Computed values

Task: estimate the DFT (r2SCAN) result for CsAgCl$_{2}$ [R$\bar{3}$m].
Answer: volume 48.9 Å³/atom
Measurements on CsAgCl2 (Cmcm) find a volume of 29.84 Å³/atom (diffraction).

Task: estimate the PET-OMat-S (machine-learned potential) result for CoCrN2 [P63mc] (remark: without LO-TO splitting).
Answer: top optical phonon 819 cm-1

Q: What does DD-r²SCANH give for ScTeBr [C2/m]?
A: The computed smallest direct gap is 3.125 eV.

Task: estimate the PBE0-1/3 result for Al$_{4}$P$_{2}$AsSb [Pmm2] (at 1.5 GPa).
Answer: computed band gap 2.17 eV

Q: What does hybrid DFT (HSE06) give for chalcopyrite AgInTe$_{2}$ (at 1.5 GPa)?
A: The change in volume is -3.391 %.

Task: estimate the DFT-PBEsol result for Zr3MoIn2C2 [P3m1].
Answer: energy of formation -0.61 eV/atom

Q: What does DFT (r2SCAN) give for luzonite Ga3AlAs4 [P-43m]?
A: The volume is 22.8 Å³/atom.

Q: What does DFT (r2SCAN) give for RbSrIrH6 [F-43m]?
A: The volume is 13.8 Å³/atom.

Task: estimate the rev-vdW-DF2 result for Ti$_{3}$S$_{2}$Se$_{4}$ [P$\bar{3}$m1] (using the Ge$_{3}$S$_{2}$Se$_{4}$ cell parameters).
Answer: density of states within about 0.2 eV of the Fermi level 0.316 states/eV per atom

Task: estimate the r²SCAN-L result for RuPt$_{2}$ [Cmcm].
Answer: computed band gap 0.00 eV

Q: What does DFT (r2SCAN) give for AgCuCdGeS4 [I-4]?
A: The hole mass (harmonic mean over directions) is 0.372 m_e and the highest zone-centre vibration of the computed cell is 366.4 cm⁻¹.

Q: What does RS-DDH give for tetragonal WO$_{3}$ [P4/nmm] (-3.6% (100) biaxial strain) (remark: doubtful: the cell's symmetry or starting geometry may have kept it from a lower structure)?
A: The computed band gap is 1.50 eV.
In the lab, unstrained WO3 (phase not stated) shows a band gap of 2.8 eV (indirect, approximate).

Task: estimate the PBEsol+DMFT result for YRu$_{2}$GeAs [I4mm].
Answer: largest lasting moment of a d shell in the paramagnet 0.019 μB, largest instantaneous moment of a d shell 1.454 μB and mass enhancement of the quasiparticles 1.082

Task: estimate the PET-OMAD-S (machine-learned potential) result for rock-salt KCl [Fm-3m].
Answer: shear modulus (Hill average) 9.80 GPa, Young's modulus (Hill average) 24.86 GPa, elastic constant C11 41.25 GPa, elastic constant C12 6.20 GPa, elastic constant C44 6.51 GPa and Poisson's ratio (Hill average) 0.268
Measurements on KCl (Fm-3m) find a shear modulus of 9.4 GPa (295 K, Voigt-Reuss-Hill average of measured elastic constants), a Young's modulus of 25 GPa (cubic, 293 K, polycrystalline average calculated from single-crystal elastic data), a C11 of 39.5 GPa (single crystal), a C12 of 6.9 GPa (295 K), a C44 of 6.42 GPa (sylvite, single crystal, bending and torsion) and a Poisson's ratio of 0.259 (298.15 K).

Task: estimate the GFN1-xTB (tight binding) result for GeSi$_{5}$N$_{8}$ [F$\bar{4}$3m].
Answer: volume 9.2 Å³/atom

Q: What does r²SCAN+D3(BJ) give for SiSe$_{2}$F$_{5}$ [C2/m]?
A: The shortest distance from Se to its first shell of neighbours is 2.347 Å and the longest distance from Se to its first shell of neighbours is 2.691 Å.

Q: What does MS1 give for SrSnS$_{2}$ [Pm] (using the SrGeS$_{2}$ cell parameters)?
A: The computed smallest direct gap is 0.851 eV.

Q: What does SevenNet-0 (machine-learned potential) give for YScAg$_{4}$ [C2/m] (+1% (010) biaxial strain) (remark: without LO-TO splitting)?
A: The top optical phonon is 204 cm-1.

Task: estimate the DFT-PBEsol result for K$_{4}$H$_{2}$ClBr [P2/m] (+3% biaxial strain parallel to (001), zero out-of-plane strain).
Answer: energy relative to the unstrained cell 4.881 meV/atom and mean in-plane stress, positive in tension 0.885 GPa

Q: What does vdW-DF3-opt2 give for TlHF$_{2}$ [R$\bar{3}$m] (-1% [0001] uniaxial strain)?
A: The energy relative to the unstrained cell is 0.083 meV/atom and the uniaxial stress, positive in tension is -0.123 GPa.

Q: What does HISS give for HfNiCuSi$_{2}$ [I$\bar{4}$m2]?
A: The density of states within about 0.2 eV of the Fermi level is 0.167 states/eV per atom.

Q: What does BEEF-vdW give for SrMg$_{2}$Zn$_{2}$ [C2/m]?
A: The volume is 25.9 Å³/atom.

Task: estimate the DFT-PBEsol result for YAlIn$_{2}$F$_{8}$ [P$\bar{1}$].
Answer: energy of formation -3.08 eV/atom

Q: What does DFT (r2SCAN) give for Rb5NaSOTe [P4mm]?
A: The volume is 42.2 Å³/atom.